First-principles data

formula & symmetry & case & functional & remark & result & experiment \\
\hline
Ba2 Cu2 Rh1 & R-3m & - & PBEsol & - & DOS within ~0.2 eV of E_F 0.739 states/eV per atom; C11 76.28 GPa; C12 53.63 GPa; C13 -0.54 GPa; C33 26.47 GPa; C44 -4.27 GPa & - \\
Ca1 Mg1 Ra2 Se4 & P2/m & at the lattice parameters of Ba₂MgCaSe₄ & PBEsol & without LO-TO splitting & ω_max(Γ) 224 1/cm & - \\
C6 Sr1 & R-3m & - & PBEsol & - & lowest ω_opt(Γ) (< 0 if imaginary) 87.33 1/cm; ρ_ab (phonon-limited, 300 K) 10.62 μΩ cm; phonon-limited electrical resistivity ρ_c at 300 K 38.23 μΩ cm; electron-phonon mass enhancement parameter λ 0.589; electron mean free path at 300 K 9.548 nm & - \\
Al2 Ga2 La1 Y1 & P-3m1 & - & PET-OMat-S (machine-learned potential) & - & volume per atom 23.0 A^3/atom & - \\
Hf1 N3 Nb1 V1 & P312 & - & optB86b-vdW & - & volume per atom 10.7 A^3/atom & - \\
Cd1 Se5 Zn4 & R3m & under biaxial strain of -2.25% in the (0001) plane, other dimensions fixed & HSE06 & - & theoretical band-gap energy 1.95 eV & Cd0.2Zn0.8Se (alloy, zincblende, F-43m): band gap 2.37 eV (film, 300 K, spectroscopic ellipsometry) \\
C3 Ge1 Si4 & P-43m & ε_biax = +1% in the (001) plane & BEEF-vdW & - & DOS within ~0.2 eV of E_F 0.136 states/eV per atom; E_strained − E_unstrained 2.239 meV per atom; mean biaxial stress (tension positive) 2.851 GPa & - \\
Ba1 Br5 Sb1 Sr3 & Imm2 & ε_biax = -2.4% in the (010) plane & PBEsol & without LO-TO splitting & ω_max(Γ) 166 1/cm & - \\